wz-AlN:Be,Sn with 8.33% Be and 8.33% Sn as percentages of all cation sites, stress-free, Al40Be4Sn4N48 SQS supercell, one configuration; PBEsol (remark: not checked against measurements); lattice constant a 3.126 Å; lattice constant c 5.000 Å
B2 RhAl (space group Pm-3m); PBEsol; lattice constant a 2.9722 Å; vs experiment: a = 2.98 Å (CsCl type)
GaN in the NaCl (B1) structure with 12.5% zirconium on the metal sites and compensating metal vacancies on 4.17% of them, stress-free, Ga40Zr6N48 SQS supercell, one configuration; PBEsol (remark: not checked against measurements); lattice constant a 4.287 Å
Zr-doped rutile TiO2 (1 Zr replacing Ti in 8 formula units), P1 phase, epitaxially strained in the (101) plane to match RuO2, axes of the ideal rutile parent cell; LDA (remark: not checked against measurements; for one orientation of the dopants); lattice constant a 4.595 Å; lattice constant b 4.430 Å; lattice constant c 2.976 Å; volume per formula unit 30.27 Å³; largest deviation of a cell angle from 90° 1.8 degrees
layered hexagonal (held flat) AlN with Sc on 33.3% of the cation sites, with the dopants confined to every second basal plane, stress-free, Al32Sc16N48 cell; r²SCAN; lattice constant a 3.443 Å; lattice constant c 4.288 Å
anatase-phase TiO2 in which tellurium replaces 3 of the titanium atoms in 8 formula units, space group P1, single quasi-random configuration, relaxed stress-free cell, referred to ideal anatase axes with a ≤ b; PBEsol (remark: not checked against measurements; the anatase cell is partly reconstructed); lattice constant a 3.655 Å; lattice constant b 3.836 Å; lattice constant c 11.150 Å; volume per formula unit 38.47 Å³; largest deviation of a cell angle from 90° 9.5 degrees
Sc-substituted wurtzite GaN (25% cation-site substitution), (0001)-oriented film at -1% biaxial strain, single Ga36Sc12N48 special quasirandom structure; PBEsol (remark: not checked against measurements); lattice constant a 3.236 Å; lattice constant c 5.243 Å
LiSr2Ge3 (space group Fmmm), lattice constants ordered as a < b < c; r²SCAN; lattice constant a 8.698 Å; lattice constant b 9.196 Å; lattice constant c 14.974 Å
Lu-doped rocksalt GaN with 16.7% of the cation sites substituted, stress-free, Ga40Lu8N48 SQS supercell, one configuration; PBEsol (remark: not checked against measurements); lattice constant a 4.325 Å
Ba3CrN3 (space group P63/m); r²SCAN (remark: the structure isn't fully relaxed); lattice constant a 8.344 Å; lattice constant c 5.442 Å; vs experiment: a = 8.201, c = 5.497 Å (single crystal, single-crystal X-ray diffraction)
wz-AlN:In,Y with 4.17% In and 4.17% Y as percentages of all cation sites, stress-free, Al44In2Y2N48 SQS supercell, one configuration; r2SCAN+rVV10 (remark: not checked against measurements); lattice constant a 3.152 Å; lattice constant c 5.029 Å
In-substituted wurtzite AlN (8.33% cation-site substitution), (0001)-oriented film at -2% biaxial strain, single Al44In4N48 special quasirandom structure; PBEsol (remark: not checked against measurements); lattice constant a 3.083 Å; lattice constant c 5.107 Å
layered hexagonal (held flat) ZnO with Ti on 2.08% of the cation sites and compensating vacancies on 2.08% of the cation sites, stress-free, one quasi-random Zn46TiO48 cell; r²SCAN (remark: not checked against measurements); lattice constant a 3.420 Å; lattice constant c 4.471 Å
wz-Al0.67Sc0.33N:Ca,Si with 2.08% Ca and 2.08% Si as percentages of all cation sites, stress-free, Al30Sc16SiCaN48 SQS supercell, one configuration; LDA (remark: not checked against measurements); lattice constant a 3.253 Å; lattice constant c 4.932 Å
(Mg + W)-doped rutile TiO2 (8-f.u. cell, Ti sites substituted with 1 Mg and 1 W), lowest in energy of the arrangements tried, relaxed to σij = 0, P1 space group, indexed on the ideal rutile cell with a ≤ b; LDA (remark: not checked against measurements); lattice constant a 4.578 Å; lattice constant b 4.579 Å; lattice constant c 2.943 Å; volume per formula unit 30.84 Å³; largest deviation of a cell angle from 90° 0.2 degrees
ZrO2 in the polar orthorhombic Pca2_1 phase, (011) layer biaxially strained by +3%; LDA (remark: not checked against measurements); lattice constant a 5.370 Å; lattice constant b 5.023 Å; lattice constant c 5.057 Å
RP Ca2HfO4, Pbca (No. 61), (001) film strained biaxially by 0%, axes of the Ruddlesden-Popper aristotype cell, a ≤ b; r2SCAN+rVV10 (remark: not checked against measurements); lattice constant a 4.018 Å; lattice constant b 4.018 Å; lattice constant c 11.815 Å; volume per formula unit 95.40 Å³; mean bond angle at the anions that join octahedra 148.2 degrees
oP10-CrB4, c < a < b setting; r²SCAN; lattice constant a 4.704 Å; lattice constant b 5.444 Å; lattice constant c 2.847 Å; vs experiment: a = 4.747, b = 5.48, c = 2.868 Å (single crystal, single-crystal X-ray diffraction, on the paper's own axes)
Y3GaC (space group Pm-3m); r²SCAN; lattice constant a 4.855 Å
Dy-doped rocksalt GaN with 33.3% of the cation sites substituted, stress-free, Ga32Dy16N48 SQS supercell, one configuration; LDA (remark: not checked against measurements); lattice constant a 4.514 Å
titanium-doped HfO2 in the polar Pca2_1 phase, Ti on 12.5% of cation sites, (111)-oriented film at 0% biaxial strain, single Hf28Ti4O64 special quasirandom structure; r2SCAN+rVV10 (remark: not checked against measurements); lattice constant a 5.216 Å; lattice constant b 4.973 Å; lattice constant c 5.015 Å
polar orthorhombic (Pca21) ZrO2 with Gd on 6.25% of the cation sites and F on 3.12% of the anion sites, stress-free, one quasi-random Zr30Gd2O62F2 cell; PBEsol (remark: not checked against measurements); lattice constant a 5.278 Å; lattice constant b 5.077 Å; lattice constant c 5.100 Å
anatase TiO2 with 2 Y for Ti and 2 interstitial Li in 8 formula units, lowest arrangement found, stress-free, space group P-1, the ideal anatase cell's axes a ≤ b; r2SCAN+rVV10 (remark: not checked against measurements; the anatase cell is partly reconstructed); lattice constant a 3.686 Å; lattice constant b 3.820 Å; lattice constant c 10.829 Å; volume per formula unit 37.70 Å³; largest deviation of a cell angle from 90° 8.5 degrees
Sc-doped layered hexagonal AlN (8.33% of cation sites, layers held flat), in-plane cell vectors of the wurtzite phase's (0001) plane scaled by +3% biaxial strain, one special quasi-random Al44Sc4N48 cell; PBEsol (remark: not checked against measurements); lattice constant a 3.245 Å; lattice constant c 4.278 Å
layered hexagonal (held flat) GaN with Ge on 6.25% of the cation sites and compensating vacancies on 2.08% of the cation sites, stress-free, one quasi-random Ga44Ge3N48 cell; PBEsol (remark: not checked against measurements); lattice constant a 3.300 Å; lattice constant c 4.725 Å
Hf-alloyed BaTiO3 perovskite with 1 Hf on the Ti sublattice per 8 formula units, space group R3m, zero stress, pseudocubic axes with a ≤ b ≤ c; LDA (remark: not checked against measurements); lattice constant a 3.975 Å; lattice constant b 3.975 Å; lattice constant c 3.975 Å; volume per formula unit 62.78 Å³; mean bond angle at the anions that join octahedra 174.0 degrees; largest deviation of a cell angle from 90° 0.1 degrees
SrTiO3 with the perovskite structure, (111) film at +1% biaxial strain, space group Cc, pseudocubic axes a ≤ b ≤ c; r2SCAN+rVV10 (remark: not checked against measurements); lattice constant a 3.915 Å; lattice constant b 3.916 Å; lattice constant c 3.917 Å; volume per formula unit 60.05 Å³; mean bond angle at the anions that join octahedra 173.0 degrees; largest deviation of a cell angle from 90° 0.6 degrees
planar-constrained hexagonal h-GaN with 4.17% of the cations replaced by Zn and 2.08% by Ta, stress-free, Ga45Zn2TaN48 SQS supercell, one configuration; r2SCAN+rVV10 (remark: not checked against measurements); lattice constant a 3.308 Å; lattice constant c 4.717 Å
rutile TiO2 with 2 Lu_Ti and 1 V_O per 8-f.u. cell, lowest-energy atomic arrangement found, Imm2 after optimization at zero stress, referred to ideal rutile axes a ≤ b; PBEsol (remark: not checked against measurements); lattice constant a 4.705 Å; lattice constant b 4.705 Å; lattice constant c 3.096 Å; volume per formula unit 34.14 Å³; largest deviation of a cell angle from 90° 5.1 degrees
Heusler Cu2TiAl; r²SCAN; lattice constant a 5.981 Å; vs experiment: a = 6.024 Å
polar orthorhombic (Pca21) HfO2 with Pr on 6.25% of the cation sites and compensating vacancies on 1.56% of the O sites, stress-free, one quasi-random Hf30Pr2O63 cell; r²SCAN (remark: not checked against measurements); lattice constant a 5.277 Å; lattice constant b 5.055 Å; lattice constant c 5.100 Å
zinc blende AlN with Y on 4.17% of the cation sites, stress-free, one quasi-random Al46Y2N48 cell; r2SCAN+rVV10 (remark: not checked against measurements); lattice constant a 4.402 Å